compound; symmetry; system; method; result; expt.
In4Cu7Ni; P-3m1, no. 164; at 16 GPa; revTPSS; electronic density of states near the Fermi level (within about 0.4 eV) 0.243 states/eV per atom; -
hexagonal BaVSe3; P63/mmc; +1.5% biaxial strain in the (0001) plane; DFT (PBE); "unit-cell edge length a 7.121 Å; lattice constant c 5.953 Å; density 5.401 g/cc; average nearest-neighbor distance ⟨d_NN⟩ 2.732 Å; minimum distance from Ba to its nearest neighbors 3.561 Å; maximum distance from Ba to its first-shell neighbors 3.627 Å"; unstrained BaVSe3 (P63/mmc): a = 6.999, c = 5.862 Å (295 K)
BiBaO2Br; I4mm, no. 107; +2% uniaxial strain along [110]; DFT (PBEsol); "energy relative to the unstrained structure 2.638 meV per atom; uniaxial stress (+ tensile, − compressive) 2.000 GPa"; -
ZrHf3Se7Te; -; 2D sheet; DFT (PBEsol); "unit-cell edge length a 3.722 Å; lattice parameter b 12.95 Å; average nearest-neighbor distance ⟨d_NN⟩ 2.668 Å; thickness t measured between outermost atomic centres 3.492 Å; minimum distance from Hf to its nearest neighbors 2.636 Å; maximum distance from Hf to its first-shell neighbors 2.891 Å"; -
β-Si3N4; P63/m; +1% uniaxial strain along [0001]; DFT (PBEsol); "energy relative to the unstrained structure 1.514 meV per atom; uniaxial stress (+ tensile, − compressive) 4.784 GPa"; -
rock-salt GeSe; Fm-3m; -; DFT (PBE); V/N 22.7 Å³/atom; GeSe (Pnma): volume = 22.57 Å³/atom (diffraction)
ZrTiO4; I-4m2; +3% uniaxial strain along [001], other dimensions held; GW (G0W0 from PBEsol); calculated band-gap energy 3.83 eV; unstrained ZrTiO4 (alloy, Pbcn): band gap = 3.65 eV (diffuse reflectance at room temperature)
SnHgCu2S4; I-4, no. 82; -; RPBE; calculated band-gap energy 0.00 eV; SnHgCu2S4 (I-42m): band gap = 0.9 eV (powder, diffuse reflectance)
HfSSe; P21/m; +1.6% uniaxial strain along [001], other dimensions held; r²SCAN+rVV10; "energy relative to the unstrained structure 2.456 meV per atom; uniaxial stress (+ tensile, − compressive) 2.138 GPa"; -
ordered CdTe0.5Se0.5; P-4m2, no. 115; -1.5% biaxial strain in the (001) plane; DFT (PBE); wavenumber of the lowest-lying optical phonon at the Brillouin zone centre (negative if imaginary) 37.36 cm^-1; -
ordered Sn0.5Ge0.5S; Pmc2_1, no. 26; -; rev-vdW-DF2; K_0 33 GPa; -
CuTa; R-3m, no. 166; -; DFT (PBE); V/N 15.7 Å³/atom; -